CHGNet 0.3.0+D3(BJ) (machine-learned potential) gives tetragonal rutile tin dioxide (under uniaxial strain of +1.5% in the [001] direction) a minimum optical phonon frequency ω_min at the Γ point (imaginary modes negative) of 85.29 cm^-1.
MACE-MPA-0 (machine-learned potential) gives ScB₄N₅ in R3m, #160 a minimum optical phonon frequency ω_min at the Γ point (imaginary modes negative) of 69.97 cm^-1.
PET-OMat-S (machine-learned potential) gives ordered HgS₀.₆Te₀.₄ in R3m, #160 a minimum optical phonon frequency ω_min at the Γ point (imaginary modes negative) of 15.17 cm^-1.
PBE predicts that PbSn in R3̄m, #166 ((101̄0) in-plane biaxial strain of -1.5%) has a minimum optical phonon frequency ω_min at the Γ point (imaginary modes negative) of 28.82 cm^-1.
PBE+D3+U gives Cd2SeTe in P3m1 a minimum optical phonon frequency ω_min at the Γ point (imaginary modes negative) of 29.21 cm^-1.
PBE predicts that tetragonal yttrium oxychloride in P4/nmm, #129 has a minimum optical phonon frequency ω_min at the Γ point (imaginary modes negative) of 83.36 cm^-1, a mean high-frequency relative permittivity of 4.258, a directionally averaged long-wavelength refractive index of 2.063 and a birefringence (ne − no) of -0.073.
PBEsol+D3(BJ) predicts that InTe in P63/mmc has a minimum optical phonon frequency ω_min at the Γ point (imaginary modes negative) of 22.27 cm^-1.
PBE gives bismuth selenochloride in Pnma, #62 (P = 6 GPa) a minimum optical phonon frequency ω_min at the Γ point (imaginary modes negative) of 31.76 cm^-1, a mean high-frequency relative permittivity of 10.04 and a directionally averaged long-wavelength refractive index of 3.168.
PBEsol gives a sheet of gallium selenide (+1.2% in-plane biaxial strain) a minimum optical phonon frequency ω_min at the Γ point (imaginary modes negative) of 54.17 cm^-1.
PBEsol predicts that CdHgZnS₃ in P3m1, #156 ((0001) in-plane biaxial strain of -2.4%) has a minimum optical phonon frequency ω_min at the Γ point (imaginary modes negative) of 26.21 cm^-1.
PBEsol gives ordered YSc₀.₅In₀.₅N₂ in Cm, #8 ((001) in-plane biaxial strain of +2%) a minimum optical phonon frequency ω_min at the Γ point (imaginary modes negative) of 89.52 cm^-1, a mean high-frequency relative permittivity of 9.631 and a directionally averaged long-wavelength refractive index of 3.103.
LDA gives Cd₃S₂Te in P3m1, #156 a minimum optical phonon frequency ω_min at the Γ point (imaginary modes negative) of 28.77 cm^-1.
PBEsol predicts that CsBiO3 in Pm-3m has a minimum optical phonon frequency ω_min at the Γ point (imaginary modes negative) of 92.05 cm^-1.
r2SCAN predicts that InH₂F in P4/mmm, #123 has a minimum optical phonon frequency ω_min at the Γ point (imaginary modes negative) of 83.45 cm^-1.
PBE gives ordered Ge₀.₂Si₀.₈C in R3m, #160 a minimum optical phonon frequency ω_min at the Γ point (imaginary modes negative) of 133.3 cm^-1 and a mean high-frequency relative permittivity of 7.292.
EAM (force field) gives Fe₂Co₃Pt₇Cu₂ in P4mm, #99 a minimum optical phonon frequency ω_min at the Γ point (imaginary modes negative) of 29.84 cm^-1.
PBE gives zincblende indium nitride (under uniaxial strain of -2% in the [111] direction) a minimum optical phonon frequency ω_min at the Γ point (imaginary modes negative) of 442.1 cm^-1.
BLYP gives gallium phosphide in P6₃mc, #186 (lattice parameters set to InP values) a minimum optical phonon frequency ω_min at the Γ point (imaginary modes negative) of 78.20 cm^-1.
rVV10 gives B₂NP in P6̄m2, #187 a minimum optical phonon frequency ω_min at the Γ point (imaginary modes negative) of -177.8 cm^-1.
PET-OMAD-S (machine-learned potential) gives In4Al2P5As in Pm a minimum optical phonon frequency ω_min at the Γ point (imaginary modes negative) of 47.58 cm^-1.
PBEsol predicts that GaAlN2 in P3m1 (+1% biaxial strain in the (0001) plane, other dimensions held) has a minimum optical phonon frequency ω_min at the Γ point (imaginary modes negative) of 183.9 cm^-1, a mean high-frequency relative permittivity of 5.192, a directionally averaged long-wavelength refractive index of 2.279 and a birefringence (ne − no) of 0.029. As measured, Al0.5Ga0.5N (alloy, P63mc) has an electronic permittivity of 4.4 (film, in the basal plane, infrared ellipsometry).
PBEsol predicts that PbSbS₂Br in C2/m, #12 has a minimum optical phonon frequency ω_min at the Γ point (imaginary modes negative) of 19.31 cm^-1.
GFN1-xTB (tight binding) predicts that ordered AlP₀.₈Sb₀.₂ in I4̄, #82 has a minimum optical phonon frequency ω_min at the Γ point (imaginary modes negative) of 91.46 cm^-1.
MACE-MPA-0 (machine-learned potential) predicts that Sr₂PbZrO₆ in Fm3̄m, #225 has a minimum optical phonon frequency ω_min at the Γ point (imaginary modes negative) of -189.9 cm^-1.